First-principles data

Compound, Symmetry, Case, Method, Remark, Result, lab value
MgCuO2, I4mm, -, rev-vdW-DF2, without LO-TO splitting, highest optical phonon frequency at Γ 674 cm⁻¹, -
C8O4Te2, Pca2_1, -, r2SCAN+D3(BJ), -, density ρ 3.068 g/cm^3; average nearest-neighbor distance 1.378 Å; a 15.49 Å; lattice constant b 6.097 Å; c lattice constant 9.517 Å; mean distance between the tellurium site and the 2 closest atoms 2.072 Å, -
Au8Zn2Sn, C2/m, -, MACE-MPA-0 (machine-learned potential), without LO-TO splitting, highest optical phonon frequency at Γ 150 cm⁻¹, -
InGa3N3Sb, Cm, -, r2SCAN meta-GGA, -, density ρ 6.336 g/cm^3; average nearest-neighbor distance 2.066 Å; a 12.39 Å; lattice constant b 3.156 Å; c lattice constant 8.861 Å; conventional-cell β 132.5 °, -
NiZn2In, P6_3/mmc, -, DFT-LDA, -, DOS within ~0.2 eV of EF 0.292 states/eV per atom, -
Ru2Al3, I4/mmm, -, r2SCAN meta-GGA, -, computed energy gap 0.00 eV, -
W3Ir, Pm-3n, -, SOGGA, -, Voigt-Reuss-Hill Poisson ratio ν_VRH 0.310; polycrystalline longitudinal sound velocity 5.224 km s⁻¹; transverse elastic wave velocity in the polycrystal 2.742 km s⁻¹; Debye temperature from elastic constants 367.9 K, -
C4H2N10O7, Pc, pressure: 6 GPa, SOGGA11, doubtful, CBM effective mass 4.71 mₑ, -
Sr2CN2H2, P-3m1, -, rSCAN, -, directionally averaged hole effective mass (harmonic mean) 1.355 mₑ, -
GdLaO3, P63/mmc, -, TPSSh, -, net spin moment 1.40 μ_B/atom, -
Ca3GeO, Imma, -1% uniaxial strain along [100], r2SCAN+D3(BJ)-ATM, -, computed energy gap 0.34 eV, "Ca3GeO (Imma): optical gap 0.8 eV (from a Tauc plot for a direct gap, at room temperature, by diffuse reflectance, on a pressed powder)"
C10H24P2O4, C2/m, -, PET-MAD-S 1.6+D3(BJ) (machine-learned potential), -, mean atomic volume 9.2 Å^3/atom, -
vacancy-ordered double perovskite Rb2SeBr6, -, pressure: 2 GPa, HSE06 hybrid DFT, -, CBM effective mass 0.32 mₑ, -
MgCeCu2, P6_3/mmc, -, MACE-MPA-0 (machine-learned potential), -, mean atomic volume 19.9 Å^3/atom, -
Mo2Re2FeCoGa2, P-4m2, -, r2SCAN meta-GGA, -, computed energy gap 0.00 eV, -
Hf3VRh4, I4/mmm, -, PET-OMat-S (machine-learned potential), -, single-crystal elastic constant C44 54.87 GPa; Voigt-Reuss-Hill Poisson ratio ν_VRH 0.385; polycrystalline longitudinal sound velocity 4.402 km s⁻¹; transverse elastic wave velocity in the polycrystal 1.906 km s⁻¹; Debye temperature from elastic constants 251.3 K, -
CsAgCdTe2, I-4m2, -, HSE06 hybrid DFT, -, computed energy gap 1.79 eV, -
Na2YScTe4, P2/m, -, mBEEF, -, computed energy gap 1.40 eV, -
LiH3O2, C2/m, under biaxial strain of +1.5% in the (001) plane, HSE06+D3, doubtful, directionally averaged hole effective mass (harmonic mean) 3.329 mₑ, -
CrSn2, P6_222, under biaxial strain of -0.75% in the (0001) plane, r2SCAN meta-GGA, -, net spin moment 1.29 μ_B/atom, -
Sn2TiSe3Te3, P3m1, -, HSE06 hybrid DFT, -, DOS within ~0.2 eV of EF 0.126 states/eV per atom, -
MnW5, Cmmm, opposite spins on successive (001) layers, r2SCAN meta-GGA, -, net spin moment 0.00 μ_B/atom, -
C10H8Br2F2N2Ni, P-1, pressure: 0.5 GPa, HSEsol, -, computed energy gap 3.54 eV, -
Ta4TiCrFe2, P4/mmm, with the lattice vectors of Ta4TiNbFe2, PBEsol+DMFT, -, computed energy gap 0.00 eV, -
InNiF6, R-3, opposite spins on successive (10-10) layers, DFT (PBEsol), -, computed energy gap 0.00 eV, -
MgAl2B6, P6/mmm, -, SG4, -, DOS within ~0.2 eV of EF 0.093 states/eV per atom, -
Co, Cmcm, spins ferromagnetic, r2SCAN meta-GGA, -, mean atomic volume 10.8 Å^3/atom, Co (Fm-3m): volume 11.13 Å³/atom (diffraction)
CsHF2 (cesium hydrogen difluoride), P6_3/mmc, -, DFT (PBEsol), -, computed lowest direct bandgap 6.369 eV, -
Ca2SiTe4, P2/m, -, MACE-MPA-0 (machine-learned potential), doubtful: it relaxed to a cell whose proportions differ from the given one's by over 8%, mean atomic volume 30.6 Å^3/atom, -
NbRuFeIn, F-43m, "+3% (001) biaxial strain, out-of-plane dimension fixed", DFT-LDA, -, DOS within ~0.2 eV of EF 0.327 states/eV per atom; average electron speed at the Fermi level 1.927 10⁵ m/s, -
SrYAgSe3, Cmcm, under biaxial strain of +0.5% in the (100) plane, MACE-MPA-0 (machine-learned potential), -, mean atomic volume 26.2 Å^3/atom, -
C3H3N7S3, P-1, -, HSE06+D3, -, mean atomic volume 14.3 Å^3/atom, -